Calculated properties

Compound	Space group	System	Method	Atomic volume [Å³/atom]	experiment
LiSbO₂	C2/c	-	rev-vdW-DF2	15.5	-
strontium gallium oxide Sr₃Ga₂O₆	P2₁	-	r2SCAN	17.4	-
magnesium zinc selenide MgZnSe₂	Pmn2₁	-	r2SCAN	24.5	-
Sr11Bi10	Immm	-	r2SCAN+rVV10	36.0	-
magnesium zinc sulfide MgZn₂S₃	Cmc2₁	-	r2SCAN+rVV10	20.4	-
yttrium gallium selenide Y₆GaSe₅	C2/m	-	r2SCAN+rVV10	24.1	-
HeCu48Ge18	P1	no spin	r2SCAN	12.9	-
La₅PS₄	I4/mmm	-	r2SCAN+rVV10	25.7	-
Ti₂GeSi₃	C222₁	-	LDA	13.9	-
Sc-Co-In compound Sc₂CoIn	Fm3̄m	-	r2SCAN	19.4	-
Mn-Al compound Mn₃Al₄	I4/mmm	treated as non-magnetic	r2SCAN	12.4	-
calcium antimonide Ca₅Sb₃	P6₃/mcm	-	r2SCAN+rVV10	30.5	volume = 31.02 Å³/atom (diffraction)
Y4Ag3In	R-3m	-	r2SCAN	24.6	-
Ga₄GeC₄	P6₃mc	-	r2SCAN	12.3	-
La₄Ge₃Sb	Cmmm	-	r2SCAN	31.8	-
Pd7In	I4/mmm	-	r2SCAN	15.4	-